Calculated properties

At the DFT-r2SCAN level, 4H-CSi (at 10 GPa) (remark: without LO-TO splitting) shows a highest zone-center phonon frequency of 969 cm-1. As measured, CSi (3C (zinc blende), F-43m) at ambient pressure has a highest zone-centre phonon of 797.5 cm⁻¹ (292 K, FTIR reflectance).
According to PBEsol+D3, c-BN (+4.5% shear strain between [110] and [001]) has a calculated band gap of 4.2 eV. Measurements on unstrained BN (zincblende, F-43m) find a band gap of 6.4 eV (300 K, indirect).